{"formula": "BaGeF6 (barium hexafluorogermanate)", "sg": "R-3m", "case": "+0.8% biaxial strain in the (0001) plane", "xc": "PBE", "strain normal to the (0001) plane [%]": -0.425}
{"formula": "ZrWN2", "sg": "Imm2", "xc": "PET-OMat-S (machine-learned potential)", "volume [Å³/atom]": 11}
{"formula": "ordered ZnSe0.5Te0.5", "sg": "R3m", "xc": "SevenNet-l3i5 (machine-learned potential)", "remark": "without LO-TO splitting", "top optical phonon [cm-1]": 193}
{"formula": "Na6SbBi", "sg": "P-6m2", "case": "on the lattice of Na6AsBi", "xc": "PBEsol", "bulk modulus [GPa]": 26}
{"formula": "ScBi2GaO6", "sg": "R3", "xc": "PBE", "volume [Å³/atom]": 13}
{"formula": "MnFe3", "sg": "Pmm2", "case": "+0.8% biaxial strain in the (010) plane", "xc": "PET-OMat-S (machine-learned potential)", "volume [Å³/atom]": 10}
{"formula": "BaCaYAsO6", "sg": "F-43m", "xc": "PBE", "energy of formation [eV/atom]": -2.5}
{"formula": "ordered WS1.5Se0.5", "case": "2D slab, +1% biaxial strain in its plane", "xc": "PBE", "remark": "doubtful", "electron affinity [eV]": 4.1}
{"formula": "Zn2Sn2GeO8", "sg": "C2/m", "xc": "MACE-MPA-0 (machine-learned potential)", "shear modulus (Hill average) [GPa]": 49.76, "Young's modulus (Hill average) [GPa]": 131.7, "Poisson's ratio (Hill average)": 0.323, "longitudinal speed of sound in a polycrystal [km/s]": 5.825, "transverse speed of sound in a polycrystal [km/s]": 2.976, "elastic Debye temperature [K]": 422.9}
{"formula": "PbSi5", "sg": "P3m1", "xc": "LDA", "lowest optical phonon at the zone centre (negative if imaginary) [cm⁻¹]": 58.28}
{"formula": "delta-Al3Ni2", "case": "+0.8% uniaxial strain along [0001]", "xc": "EAM (force field)", "volume [Å³/atom]": 16}
{"formula": "Hg4PbSiP4", "sg": "Amm2", "case": "on the lattice of Au4PbSiP4", "xc": "PBE", "remark": "doubtful", "density of states within about 0.2 eV of the Fermi level [states/eV per atom]": 0.333}
{"formula": "alpha-boron", "sg": "R-3m", "case": "+3% uniaxial strain along [1-100]", "experiment": "B (amorphous): smallest direct gap = 2.08 eV (298 K, onset of direct absorption, tentative assignment, 0.37 um film, optical absorption)", "xc": "PBE0@PBE", "theoretical smallest direct gap [eV]": 3.221}
{"formula": "NbReS2Se2", "sg": "P-6m2", "case": "+2% uniaxial strain along [1-100], other dimensions held", "xc": "r2SCAN+D3(BJ)", "mean distance to the nearest neighbour [Å]": 2.493, "shortest distance from Re to its first shell of neighbours [Å]": 2.410, "longest distance from Re to its first shell of neighbours [Å]": 2.421}
{"formula": "RuBN2", "sg": "P-6m2", "case": "on the lattice of FeBN2", "xc": "LDA", "density of states at the Fermi level [states/eV per atom]": 0.177, "mean Fermi velocity [10⁵ m/s]": 7.747}
{"formula": "GaAlNP", "sg": "Pmm2", "case": "-1% biaxial strain in the (010) plane", "xc": "MACE-MPA-0 (machine-learned potential)", "volume [Å³/atom]": 15}
{"formula": "ordered Ge0.25Si0.75C", "sg": "Pmm2", "case": "-3% biaxial strain in the (001) plane, other dimensions held", "xc": "r2SCAN+rVV10", "density of states within about 0.2 eV of the Fermi level [states/eV per atom]": 0.184, "energy relative to the unstrained cell [meV/atom]": 25.35, "mean in-plane stress, positive in tension [GPa]": -12.65}
{"formula": "Ga5AlAs5P", "sg": "P3m1", "xc": "MACE-MPA-0 (machine-learned potential)", "remark": "without LO-TO splitting", "top optical phonon [cm-1]": 340}
{"formula": "rock-salt lanthanum phosphide", "case": "+3% biaxial strain in the (001) plane, other dimensions held", "xc": "PBE+D3(BJ)", "lowest optical phonon at the zone centre (negative if imaginary) [cm⁻¹]": 136.2}
{"formula": "Hf2N2O", "sg": "I4/mmm", "xc": "SevenNet-0 (machine-learned potential)", "volume [Å³/atom]": 17}
{"formula": "ordered In0.875Al0.125N", "sg": "P-42m", "xc": "PBEsol", "remark": "doubtful: it includes the strain energy of another functional's geometry", "energy of formation [eV/atom]": -0.2}
{"formula": "NiAs-type molybdenum mononitride", "case": "-2.4% biaxial strain in the (10-10) plane", "experiment": "unstrained MoN (P63mc): volume = 10.01 Å³/atom (diffraction)", "xc": "PET-OMat-S (machine-learned potential)", "volume [Å³/atom]": 10}
{"formula": "Sn2GeTe3", "sg": "P-3m1", "xc": "PBE", "lattice constant a [Å]": 4.423, "lattice constant c [Å]": 10.87, "density [g/cm³]": 6.249, "mean distance to the nearest neighbour [Å]": 3.108, "shortest distance from Te to its first shell of neighbours [Å]": 3.037, "longest distance from Te to its first shell of neighbours [Å]": 3.181}
{"formula": "LaLuAl2O6", "sg": "I-42m", "xc": "PBEsol", "hole mass (harmonic mean over directions) [m_e]": 1.064}
{"formula": "SnMoSe4", "sg": "P-6m2", "xc": "LDA", "density of states within about 0.2 eV of the Fermi level [states/eV per atom]": 0.340}
{"formula": "cubic PbTiO3", "sg": "Pm-3m", "case": "at 4 GPa", "xc": "r²SCAN", "mean electron mass [m_e]": 0.70}
{"formula": "Ga3AsSb2", "sg": "I-4m2", "xc": "PBE+D3", "volume [Å³/atom]": 28}
{"formula": "Ni3AgCu2Sn2", "sg": "Cmmm", "case": "+0.8% biaxial strain in the (100) plane", "xc": "PET-OMat-S (machine-learned potential)", "volume [Å³/atom]": 14}
{"formula": "NaLiS2", "sg": "P-3m1", "xc": "PBE", "hole mass (harmonic mean over directions) [m_e]": 1.485}
{"formula": "Sn5ZnO6", "sg": "Pmm2", "case": "+2% uniaxial strain along [010], other dimensions held", "xc": "GLLB-SC", "mean electron mass [m_e]": 0.45}
{"formula": "Pb2HfSnTe6", "sg": "P-3m1", "case": "at 3 GPa", "xc": "PBE", "density of states within about 0.2 eV of the Fermi level [states/eV per atom]": 0.572}
{"formula": "Ga3AlAs3Sb", "sg": "Pmm2", "xc": "GFN1-xTB (tight binding)", "shear modulus (Hill average) [GPa]": 18.49, "Young's modulus (Hill average) [GPa]": 50.26}